First-principles data

## AsSe2 (R-3m)
r2SCAN results
remark: doubtful: it includes the strain energy of another functional's geometry
formation energy per atom: 0.01 eV atom⁻¹

## AgRu (Pm-3m)
PBEsol results
D_calc: 11.62 g/cm³
avg. NN distance rNN: 2.687 Å
lattice parameter along the a axis: 3.103 Å
shortest Ru–X distance (X any atom): 2.687 Å

## GaMgF5 (C2/c)
GW (G0W0 from HSE06) results
calculated band-gap energy: 10.57 eV

## Ru5W2 (R-3m), -1.2% biaxial strain in the (0001) plane
HSE06 results
calculated band-gap energy: 0.00 eV

## Ir2SbAsS2 (P21), +2.25% shear strain between [100] and [010]
r2SCAN results
harmonic mean of the directional hole effective masses: 0.507 mₑ
E_strain: 2.486 meV/atom
shearing stress (τ): 2.014 GPa

## Au2AgPd2Zn2 (C2/m)
PBEsol results
lowest optical phonon frequency at Γ (imaginary shown as negative): 68.25 cm-1

## wurtzite CdTe (P63mc), +3.6% shear strain between [11-20] and [1-100]
mTASK results
calculated band-gap energy: 1.99 eV
observed: CdTe (P63mc): band gap = 1.47 eV (film, UV-Vis absorption)

## CaCu2GeSe4 (I-42m)
PET-OMat-S (machine-learned potential) results
V/N: 24.6 Å3/atom

## Sc3Ba7N2 (I4/mmm), on the lattice of Ba7Bi3N2
r2SCAN results
density of states N(E) averaged over approximately EF ± 0.4 eV: 1.641 states/eV per atom

## LaY3Ag4O4 (I4mm)
HSE06 results
density of states N(E) averaged over approximately EF ± 0.4 eV: 0.173 states/eV per atom

## Al5Ru2Ta (I4/mmm), at 6 GPa
HISS+SOC results
calculated band-gap energy: 0.00 eV

## IrLi2AgH6 (P-3m1)
HSE06 results
V/N: 10.8 Å3/atom

## C18H12CuS12 (P-1), -0.75% biaxial strain in the (010) plane
HSE06+D3(BJ) results
V/N: 12.1 Å3/atom
observed: unstrained C18H12CuS12 (P-1): volume = 12.90 Å³/atom (293 K, diffraction)

## CdS (R3m), +3% uniaxial strain along [1-100]
PET-OMat-S+D3(BJ) (machine-learned potential) results
E_strain: 3.304 meV/atom
σ (uniaxial, tension positive): 1.429 GPa

## SnY4PTe2 (P2/m)
LDA results
V/N: 26.1 Å3/atom

## Ti2TaSe4Te2 (P3m1), -1% biaxial strain in the (0001) plane
rMS-RPBEl results
remark: doubtful: the average over energy may be far from the value at the Fermi level itself, and can even change the other way
density of states N(E) averaged over approximately EF ± 0.2 eV: 0.709 states/eV per atom

## LaAuAl (C2/m)
HSEsol results
θD from elastic constants: 193.2 K

## Al4PtCaGe2 (R-3m)
PET-OMat-S (machine-learned potential) results
formation energy per atom: -0.60 eV atom⁻¹

## Ni3PtFe2Mn2 (I4mm)
PBEsol+DMFT results
largest paramagnetic-state d-shell local moment at long times: 2.896 μ_B
largest equal-time local magnetic moment of any d shell: 3.233 μ_B

## niccolite (NiAs), +1.5% biaxial strain in the (10-10) plane
r2SCAN results
lattice parameter c: 5.084 Å
D_calc: 7.771 g/cm³
avg. NN distance rNN: 2.430 Å
shortest bond length from As to its first coordination sphere: 2.430 Å
longest As bond length in the first coordination shell: 2.441 Å
out-of-plane strain normal to (10-10): -1.508 %
observed: unstrained NiAs (NiAs type, P63/mmc): a = 3.619, c = 5.049 Å; unstrained NiAs (niccolite, P63/mmc): density = 7.776 g/cm³ (X-ray density)

## Ti2HfN3 (C2/m), +0.5% biaxial strain in the (010) plane
r2SCAN results
V/N: 10.4 Å3/atom

## In2AgMnTe4 (I-42m)
GAM results
density of states N(E) averaged over approximately EF ± 0.2 eV: 0.417 states/eV per atom
spin polarization ratio near the Fermi energy: -34.75 %
highest spin moment of any atom: 4.371 μ_B

## In2Cu2Ca2Ba (R-3m)
PBEsol results
calculated band-gap energy: 0.00 eV

## Na2BeGeS4 (I-4), on the lattice of BeAg2GeS4
HSE06 results
calculated minimum direct band gap: 4.515 eV
median energy of optical excitations: 8.102 eV